{"formula": "trigonal Rh2CaO6", "sg": "P-31m, trigonal", "xc": "MACE-MPA-0 (machine-learned potential)", "formation enthalpy [eV/atom]": -1.3}
{"formula": "trigonal PbGe8Si3", "sg": "P3m1, trigonal", "xc": "vdW-DF", "average volume per atom [A^3/atom]": 26}
{"formula": "Cs3RbNi2O4", "sg": "Amm2", "xc": "DFT-PBEsol", "computed band gap [eV]": 1.0}
{"formula": "monoclinic ordered CaCu2Te1.5Se0.5", "sg": "Cm, monoclinic", "case": "3 GPa", "xc": "DFT-HSE06", "computed smallest direct gap [eV]": 1.707}
{"formula": "tetragonal SnIrCa", "sg": "P4/nmm, tetragonal", "case": "4.5 GPa", "xc": "DFT-PBEsol", "average volume per atom [A^3/atom]": 21}
{"formula": "hexagonal Ir3V", "sg": "P63/mmc, hexagonal", "xc": "MACE-MPA-0 (machine-learned potential)", "average volume per atom [A^3/atom]": 14, "observed": "Ir3V (Pm-3m): volume 13.85 Å³/atom (diffraction)"}
{"formula": "HgGaSTe", "sg": "P-3m1", "xc": "r2SCAN+D3(BJ)", "average volume per atom [A^3/atom]": 25}
{"formula": "tetragonal ScLuAs2O8", "sg": "I-4m2, tetragonal", "xc": "DFT-r2SCAN", "average volume per atom [A^3/atom]": 12}